formula	space group	system	theory	remark	result	experimental value
rhombohedral Ca3 Ce3 La7 N13	No. 146	temperature: 300	Boltzmann equation in r2SCAN	-	r2SCAN BTE lattice thermal conductivity at 300 K, averaged over x, y and z 2.07 W/m·K; lowest principal lattice thermal conductivity at 300 K from the phonon Boltzmann equation with r2SCAN force constants 2.07 W/m·K; lattice thermal conductivity anisotropy ratio κ_max/κ_min at 300 K (BTE, r2SCAN) 1.00; r2SCAN Boltzmann-equation mean phonon linewidth relative to frequency at 300 K 5.87 %; fractional contribution of intermode tunnelling to κ_ph at T = 300 K from the phonon Boltzmann equation in r2SCAN 35.25 %	-
cubic barium aluminum tantalate	No. 225	temperature: 300, grain: 20	Boltzmann equation in r2SCAN	-	r2SCAN BTE lattice thermal conductivity at 300 K, averaged over x, y and z 8.94 W/m·K; lowest principal lattice thermal conductivity at 300 K from the phonon Boltzmann equation with r2SCAN force constants 8.94 W/m·K; lattice thermal conductivity anisotropy ratio κ_max/κ_min at 300 K (BTE, r2SCAN) 1.00; r2SCAN Boltzmann-equation mean phonon linewidth relative to frequency at 300 K 1.72 %; fractional contribution of intermode tunnelling to κ_ph at T = 300 K from the phonon Boltzmann equation in r2SCAN 4.17 %; average lattice thermal conductivity at 300 K for a grain size of 20 nm (r2SCAN) 3.5 W/m·K	-
orthorhombic As2 Ba1 Be8 P4	No. 71	temperature: 300	Boltzmann equation in r2SCAN+rVV10	without scattering by electrons	r2SCAN BTE lattice thermal conductivity at 300 K, averaged over x, y and z 8.83 W/m·K; smallest principal value of the lattice thermal conductivity tensor at 300 K from r²SCAN with van der Waals interactions 2.84 W/m·K; ratio of the largest to the smallest principal lattice thermal conductivity at 300 K in r2SCAN with van der Waals interactions 4.2	-
Hg2GeTe4	I-4	temperature: 300	Boltzmann equation in r2SCAN	-	r2SCAN BTE lattice thermal conductivity at 300 K, averaged over x, y and z 1.05 W/m·K; lowest principal lattice thermal conductivity at 300 K from the phonon Boltzmann equation with r2SCAN force constants 0.81 W/m·K; lattice thermal conductivity anisotropy ratio κ_max/κ_min at 300 K (BTE, r2SCAN) 1.46; r2SCAN Boltzmann-equation mean phonon linewidth relative to frequency at 300 K 2.93 %; fractional contribution of intermode tunnelling to κ_ph at T = 300 K from the phonon Boltzmann equation in r2SCAN 4.88 %	thermal conductivity = 1 W/(m K) (polycrystal, 323 K, less the electrons' part)